Simulation summary

## monoclinic ordered Ga1.5In0.5O3 [Cm], at 5 GPa
GGA-PBE results
unit-cell edge length a: 12.57 Å
cell length b: 3.146 Å
lattice parameter c: 5.955 Å
D_calc: 6.079 g/cm3
average nearest-neighbor distance ⟨dNN⟩: 1.894 Å
minimum first-shell coordination distance d_min of In: 2.110 Å

## In [Im-3m]
GGA-PBE results
unit-cell edge length a: 3.794 Å
D_calc: 6.981 g/cm3
average nearest-neighbor distance ⟨dNN⟩: 3.286 Å
minimum first-shell coordination distance d_min of In: 3.286 Å
longest In bond length in the first coordination shell: 3.286 Å
measured: In (face-centered tetragonal, I4/mmm): density = 7280 kg/m³ (293 K)

## B1 rubidium fluoride
GGA-PBE results
unit-cell edge length a: 5.742 Å
D_calc: 3.665 g/cm3
average nearest-neighbor distance ⟨dNN⟩: 2.871 Å
shortest Rb nearest-neighbor distance: 2.871 Å
measured: a = 5.64 Å (cF8), density = 3.8665 g/cm³ (NaCl structure)

## rhombohedral scandium orthoaluminate [R32], +0.75% biaxial strain in the (11-20) plane
GGA-PBEsol results
unit-cell edge length a: 5.085 Å
lattice parameter c: 13.67 Å
D_calc: 3.930 g/cm3
average nearest-neighbor distance ⟨dNN⟩: 1.957 Å
minimum first-shell coordination distance d_min of O: 1.907 Å
longest O bond length in the first coordination shell: 2.016 Å
measured: unstrained ScAlO3 (perovskite, Pnma): density = 4.28 g/cm³

## tetragonal ordered Sc0.5Ga0.5N [P4/mmm]
GGA-PBE results
unit-cell edge length a: 3.116 Å
lattice parameter c: 4.444 Å
D_calc: 5.493 g/cm3
average nearest-neighbor distance ⟨dNN⟩: 2.203 Å
minimum first-shell coordination distance d_min of Sc: 2.203 Å
longest Sc bond length in the first coordination shell: 2.222 Å

## orthorhombic ordered In0.8Al0.2Sb [Imm2], at 0.5 GPa
GGA-PBEsol results
unit-cell edge length a: 4.557 Å
cell length b: 22.71 Å
lattice parameter c: 6.403 Å
D_calc: 5.489 g/cm3
average nearest-neighbor distance ⟨dNN⟩: 2.751 Å
minimum first-shell coordination distance d_min of In: 2.801 Å

## tetragonal BaAl2ZrO6 [P4/mmm]
GGA-PBE results
unit-cell edge length a: 3.783 Å
lattice parameter c: 7.543 Å
D_calc: 5.824 g/cm3
average nearest-neighbor distance ⟨dNN⟩: 2.018 Å

## w-BN [P63mc], +2.4% uniaxial strain along [1-100]
GGA-PBE results
unit-cell edge length a: 2.599 Å
lattice parameter c: 4.220 Å
D_calc: 3.383 g/cm3
average nearest-neighbor distance ⟨dNN⟩: 1.574 Å
minimum first-shell coordination distance d_min of B: 1.574 Å
longest B bond length in the first coordination shell: 1.598 Å
measured: unstrained BN (wurtzite, P63mc): a = 2.55, c = 4.213 Å (after annealing), density = 3.48 g/cm³ (300 K)

## mullite-type Bi2Fe2Ga2O9
PBE+U results
unit-cell edge length a: 8.113 Å
cell length b: 8.537 Å
lattice parameter c: 6.044 Å
measured: a = 7.959, b = 8.431, c = 5.986 Å (diffraction, on the paper's own axes)

## monoclinic TaMo2WAs6 [Cm]
GGA-PBEsol results
unit-cell edge length a: 13.27 Å
cell length b: 3.268 Å
lattice parameter c: 9.601 Å
D_calc: 9.677 g/cm3
average nearest-neighbor distance ⟨dNN⟩: 2.526 Å
lattice parameter β (conventional cell): 124.0 deg

## MgZnW2O8 [P2], -1.2% uniaxial strain along [001]
GGA-PBEsol results
unit-cell edge length a: 4.702 Å
cell length b: 5.719 Å
lattice parameter c: 4.871 Å
D_calc: 7.420 g/cm3
average nearest-neighbor distance ⟨dNN⟩: 1.878 Å
minimum first-shell coordination distance d_min of Zn: 2.022 Å

## tetragonal Rb2FeP2O7 [P-42_1m]
PBE+U results
unit-cell edge length a: 8.261 Å
lattice parameter c: 5.949 Å

## monoclinic ordered GeS0.25Se0.75 [Pm], -1.5% uniaxial strain along [010]
rev-vdW-DF2 results
unit-cell edge length a: 4.435 Å
cell length b: 3.782 Å
lattice parameter c: 10.87 Å
D_calc: 5.098 g/cm3
average nearest-neighbor distance ⟨dNN⟩: 2.537 Å
minimum first-shell coordination distance d_min of Ge: 2.444 Å

## rock-salt yttrium monoselenide
GGA-PBEsol results
unit-cell edge length a: 5.692 Å
D_calc: 6.048 g/cm3
average nearest-neighbor distance ⟨dNN⟩: 2.846 Å
minimum first-shell coordination distance d_min of Se: 2.846 Å
longest Se bond length in the first coordination shell: 2.846 Å
measured: a = 5.703 Å (diffraction)

## orthorhombic Cd2ZnS3 [Imm2]
GGA-PBE results
unit-cell edge length a: 4.057 Å
cell length b: 12.23 Å
lattice parameter c: 5.793 Å
D_calc: 4.463 g/cm3
average nearest-neighbor distance ⟨dNN⟩: 2.430 Å
minimum first-shell coordination distance d_min of Zn: 2.356 Å

## hexagonal TiWO2 [P-6]
GGA-PBE results
unit-cell edge length a: 4.829 Å
lattice parameter c: 6.602 Å
D_calc: 9.853 g/cm3
average nearest-neighbor distance ⟨dNN⟩: 2.037 Å

## chalcostibite-type copper antimony diselenide, -2.4% biaxial strain in the (010) plane
GGA-PBE results
unit-cell edge length a: 6.310 Å
cell length b: 4.121 Å
lattice parameter c: 14.66 Å
D_calc: 5.981 g/cm3
average nearest-neighbor distance ⟨dNN⟩: 2.463 Å
minimum first-shell coordination distance d_min of Se: 2.397 Å

## Sc2Ge2Te5 [P-3m1], -0.5% uniaxial strain along [11-20]
rev-vdW-DF2 results
unit-cell edge length a: 4.167 Å
lattice parameter c: 17.08 Å
D_calc: 5.661 g/cm3
average nearest-neighbor distance ⟨dNN⟩: 2.914 Å
minimum first-shell coordination distance d_min of Te: 2.841 Å
longest Te bond length in the first coordination shell: 3.067 Å

## trigonal GeBi2Ga2Te7 [P3m1]
r2SCAN+rVV10 results
unit-cell edge length a: 4.188 Å
D_calc: 6.960 g/cm3
average nearest-neighbor distance ⟨dNN⟩: 2.918 Å
minimum first-shell coordination distance d_min of Bi: 3.030 Å
longest Bi bond length in the first coordination shell: 3.250 Å

## GaNbC2 [P63mc], -1.5% biaxial strain in the (11-20) plane
GGA-PBEsol results
unit-cell edge length a: 3.429 Å
lattice parameter c: 10.13 Å
D_calc: 5.925 g/cm3
average nearest-neighbor distance ⟨dNN⟩: 2.017 Å
minimum first-shell coordination distance d_min of Ga: 2.047 Å
longest Ga bond length in the first coordination shell: 2.110 Å

## Co2OS [R-3m], no spin
GGA-PBEsol results
unit-cell edge length a: 2.925 Å
lattice parameter c: 16.07 Å
D_calc: 6.940 g/cm3
average nearest-neighbor distance ⟨dNN⟩: 2.130 Å

## monoclinic In2AlN2As [Pm]
GGA-PBEsol results
unit-cell edge length a: 6.356 Å
cell length b: 3.544 Å
lattice parameter c: 9.030 Å
D_calc: 5.881 g/cm3
average nearest-neighbor distance ⟨dNN⟩: 2.130 Å
lattice parameter β (conventional cell): 93.38 deg

## monoclinic chromous fluoride [P2_1/c], +2.25% uniaxial strain along [100]
r²SCAN results
unit-cell edge length a: 3.625 Å
cell length b: 4.645 Å
lattice parameter c: 5.528 Å
D_calc: 3.820 g/cm3
average nearest-neighbor distance ⟨dNN⟩: 1.978 Å
minimum first-shell coordination distance d_min of F: 1.978 Å
measured: CrF2 (P21/c): a = 3.513, b = 4.713, c = 5.565 Å (293 K, powder XRD, on the paper's own axes); unstrained CrF2 (P21/c): density = 3.79 g/cm³ (298 K)

## IrRh2 [P-3m1], -2.4% biaxial strain in the (0001) plane
GGA-PBE results
unit-cell edge length a: 2.654 Å
lattice parameter c: 6.758 Å
D_calc: 16.04 g/cm3
average nearest-neighbor distance ⟨dNN⟩: 2.654 Å
minimum first-shell coordination distance d_min of Ir: 2.654 Å
longest Ir bond length in the first coordination shell: 2.719 Å

## orthorhombic Nb2WMoS8 [Pmm2]
PBE+D3(BJ) results
unit-cell edge length a: 3.233 Å
cell length b: 11.94 Å
lattice parameter c: 5.611 Å
D_calc: 5.535 g/cm3
average nearest-neighbor distance ⟨dNN⟩: 2.418 Å
minimum first-shell coordination distance d_min of S: 2.410 Å

## monoclinic Ga5P2As2Sb [Cm], -3% biaxial strain in the (001) plane
GGA-PBEsol results
unit-cell edge length a: 12.87 Å
cell length b: 3.882 Å
lattice parameter c: 9.826 Å
D_calc: 5.206 g/cm3
average nearest-neighbor distance ⟨dNN⟩: 2.373 Å
minimum first-shell coordination distance d_min of As: 2.418 Å

## tetragonal Sr2TiRuO6 [P4/mmm], +2.4% biaxial strain in the (001) plane
GGA-PBEsol results
unit-cell edge length a: 3.977 Å
lattice parameter c: 7.734 Å
D_calc: 5.703 g/cm3
average nearest-neighbor distance ⟨dNN⟩: 2.113 Å
minimum first-shell coordination distance d_min of O: 1.905 Å
longest O bond length in the first coordination shell: 1.989 Å

## 1T-SnSSe, at 0.5 GPa
PBE+D3(BJ) results
unit-cell edge length a: 3.747 Å
lattice parameter c: 5.834 Å
D_calc: 5.379 g/cm3
average nearest-neighbor distance ⟨dNN⟩: 2.640 Å
minimum first-shell coordination distance d_min of Sn: 2.611 Å
longest Sn bond length in the first coordination shell: 2.696 Å

## monoclinic In2GaAlSbAs3 [Cm]
GGA-PBEsol results
unit-cell edge length a: 14.11 Å
cell length b: 4.230 Å
lattice parameter c: 7.336 Å
D_calc: 5.181 g/cm3
average nearest-neighbor distance ⟨dNN⟩: 2.547 Å
lattice parameter β (conventional cell): 100.0 deg

## monoclinic Na3PS2Se2 [Cc], Cc order
GGA-PBEsol results
remark: doubtful: the cells may differ in a second way, such as a distortion that only some of them made, so their differences needn't come from the stated change
unit-cell edge length a: 10.19 Å
cell length b: 9.938 Å
lattice parameter c: 7.069 Å
lattice parameter β (conventional cell): 92.06 deg

## monoclinic Ag5NiSn2 [Pm]
GGA-PBEsol results
unit-cell edge length a: 5.833 Å
cell length b: 4.641 Å
lattice parameter c: 10.14 Å
D_calc: 10.11 g/cm3
average nearest-neighbor distance ⟨dNN⟩: 2.798 Å
lattice parameter β (conventional cell): 90.67 deg

## monoclinic dilithium sulfate, -0.75% uniaxial strain along [010]
r²SCAN results
unit-cell edge length a: 8.466 Å
cell length b: 4.908 Å
D_calc: 2.240 g/cm3
average nearest-neighbor distance ⟨dNN⟩: 1.604 Å
minimum first-shell coordination distance d_min of S: 1.478 Å
longest S bond length in the first coordination shell: 1.483 Å
measured: Li2SO4 (P21/c): a = 8.474 Å (diffraction, on the paper's own axes); unstrained Li2SO4 (monoclinic, P21/c): density = 2221 kg/m³, or 2.221 g/cm³ (298 K)